First-principles data

## LaCu4In2 (I4/mmm)
r2SCAN+SOC results
volume: 17.8 Å³ per atom

## ordered BaZnSi0.5Ge0.5 (No. 187)
MACE-MPA-0 (machine-learned potential) results
volume: 28.0 Å³ per atom

## La2H2ClI3 (No. 156)
rVV10 results
volume: 28.2 Å³ per atom

## RhPt3 (No. 47)
DFT (LDA) results
volume: 14.4 Å³ per atom

## PbSi3Ge4 (R3m)
DFT-PBEsol results
volume: 23.5 Å³ per atom

## SiO2 (No. 14)
vdW-DF3-opt1 results
volume: 13.4 Å³ per atom
measured: SiO2 (P3221): volume 12.55 Å³/atom (diffraction)

## kesterite-type Cu2ZnSnSe4, uniaxial strain ε = -3% along [001]
DFT-r2SCAN results
volume: 22.9 Å³ per atom
measured: unstrained Cu2ZnSnSe4 (I-42m): volume 22.93 Å³/atom (diffraction)

## Mg3Rh2PdIn3 (No. 189)
HISS results
volume: 17.5 Å³ per atom